{"formula": "ZrTi3Si3Ge", "sg": "Pm", "case": "(001)-plane biaxial strain: -0.75%", "xc": "PET-OMat-S (machine-learned potential)", "volume [Å³ per atom]": 15.9}
{"formula": "CaH2", "sg": "P42/mnm", "expt.": "CaH2 (Pnma): volume 12.23 Å³/atom (293 K, diffraction)", "xc": "PBE", "volume [Å³ per atom]": 15.7}
{"formula": "LiScO2", "sg": "P41212", "xc": "r²SCAN", "volume [Å³ per atom]": 12.9}
{"formula": "SrCaTiMnO6", "sg": "Pmmm", "xc": "PET-OMat-S (machine-learned potential)", "volume [Å³ per atom]": 11.6}